Calculated properties

According to HSE06, MgO3Pb (#161) (at 5 GPa) has a calculated min. direct gap of 2.262 eV.
In the lab, CSi (3C, F-43m) shows a smallest direct gap of 6.0 eV (298 K). According to PBEsol, CSi (#156) has a calculated min. direct gap of 2.134 eV.
At the HSE06@PBE level, InN2Y (#11) shows a calculated min. direct gap of 1.675 eV.
At the B3LYP level, Cd2Zn2S3Se (Pmm2) shows a calculated min. direct gap of 2.671 eV.
According to PBEsol, O6Pb2SnTi (#225) (-2.25% biaxial strain in the (001) plane, other dimensions held) has a calculated min. direct gap of 2.547 eV.
According to r2SCAN, AlGaIn2P4 (#8) (-2% biaxial strain in the (001) plane) has a calculated min. direct gap of 1.620 eV.
At the HSE06 level, Pb2SeTe2Zn (#156) shows a calculated min. direct gap of 1.387 eV.
According to HSE06, CuLiS (#216) has a calculated min. direct gap of 2.404 eV.
Measurements on AlGa2N3 (alloy, P63mc) find a band gap of 4.09 eV (film, photoluminescence peak). According to PBE, AlGa2N3 (#156) (at 4 GPa) has a calculated min. direct gap of 2.513 eV.
Experimentally, FRb (NaCl structure, Fm-3m) has a band gap of 10.3 eV. According to GW (G0W0 from PBE), FRb (#216) has a calculated min. direct gap of 8.309 eV.
According to HSE06@PBE, HgZnGa4S8 (C2) (at 3 GPa) has a calculated min. direct gap of 2.751 eV.
At the HSE06@PBE level, CdK2O6Se2 (#166) (-1% biaxial strain in the (0001) plane) shows a calculated min. direct gap of 5.508 eV.
According to GW (G0W0 from PBE), AlPS4 (I222) has a calculated min. direct gap of 4.506 eV.
At the PBE0@PBE level, S8Sn3Zr (#12) (+1% uniaxial strain along [010]) shows a calculated min. direct gap of 2.113 eV.
According to HSE06@PBE, K2ClBr (R-3m) (+1.6% biaxial strain in the (0001) plane) has a calculated min. direct gap of 5.584 eV.
When unstrained Br2Hg (Cmc21) is measured, the band gap is 3.6 eV (diffuse reflectance). At the rev-vdW-DF2 level, Br2Hg (#137) (-3% biaxial strain in the (001) plane) shows a calculated min. direct gap of 1.179 eV.
In experiments on BaO6SrTi2 (alloy, Pm-3m), the smallest direct gap is 3.96 eV (film, optical transmittance). According to PBEsol, BaO6SrTi2 (#123) (-2.4% uniaxial strain along [110], other dimensions held) has a calculated min. direct gap of 1.935 eV.
At the PBE0 level, Al5P2As3 (R3m) shows a calculated min. direct gap of 3.546 eV.
According to PBE, MgCdTe2 (R3m) (-2% biaxial strain in the (0001) plane) has a calculated min. direct gap of 1.404 eV.
According to revTPSS, Hg2MgS2Se (#156) (remark: doubtful: the gap is so narrow that the bands may be crossed or inverted) has a calculated min. direct gap of 0.057 eV.
At the RPBE level, Ga2AlPAs2 (Imm2) (+1% biaxial strain in the (001) plane, other dimensions held) shows a calculated min. direct gap of 0.843 eV.
According to vdW-DF2, O3SiZn (#44) (started as Imm2) has a calculated min. direct gap of 2.792 eV.
Experimentally, unstrained Cl2Mg (R-3m) has a band gap of 9.2 eV. At the PBEsol level, Cl2Mg (#136) (+2% biaxial strain in the (001) plane, other dimensions held) shows a calculated min. direct gap of 4.231 eV.
At the PBE0@PBE level, LuAlO3 (Imma) (+4.5% shear strain between [100] and [010]) shows a calculated min. direct gap of 7.240 eV.